DFT results

Crystal, Space group, Case, Functional, Remark, Calculated energy band gap [eV], lab value
Ga3AlAs2Sb2, R3m, -, HLE17, -, 0.00, -
γ-indium monoselenide, R3m, -, HSE06+D3(BJ), -, 1.16, "band gap = 1.25 eV (γ, single crystal, 298 K, PL peak energy, exfoliated multilayer flake about 20 nm thick, photoluminescence)"
SrZnO2 (strontium zinc oxide), P3121, with the lattice vectors of BaZnO2, HSE06, -, 3.44, "SrZnO2 (Pnma): band gap = 3.95 eV (nanostructure, optical absorption edge)"
zinc-blende CdS, F-43m, +6.75% shear strain between [001] and [110], HSE06, -, 1.97, "unstrained CdS (sphalerite, F-43m): band gap = 2.4 eV"
Al2PAs, Pmc21, "+1.5% strain along [100], no Poisson relaxation", DSH, -, 2.48, -
Cu2SnTe3, Imm2, +1% biaxial strain in the (010) plane, HSE06, doubtful, 0.26, -
Na2CaHfTe4, P2/m, under biaxial strain of -0.8% in the (001) plane, rev-vdW-DF2, -, 0.15, -
Cd3In3P3Se2S, Cm, -, DD-r2SCANH, -, 1.68, -
AgPbSeI, R3m, on the lattice of NaPbSeI, PBEsol, -, 1.19, -
Li3H3As2, Pm, -, HSE06, -, 2.56, -
CaLi2SiSTe3, Cm, -, HSE06, -, 1.79, -
CsLiMnTe2, I-4m2, under biaxial strain of +1.6% in the (001) plane, HSE06, not the ground state, 2.27, -